Computed values

Crystal  Space group  System  Method  Result  measured
monoclinic CaFeTeO₆  C2, monoclinic  -  r2SCAN  mean atomic volume 12.6 Å³ per atom  -
orthorhombic Ba₂YInTe₅  Cmc2₁, orthorhombic  -  r2SCAN  electronic part of the relative permittivity at the r²SCAN level 7.33  -
C15b ZrNi₅  -  -  r2SCAN  elastic shear modulus 98 GPa; Young's modulus E 252 GPa  ZrNi5 (F-43m): Young's modulus = 250.2 GPa (polycrystal, film, nanoindentation)
YCu2Ge2  I4/mmm  (104) surface  r2SCAN+rVV10  specific surface energy 1.40 J m-2  -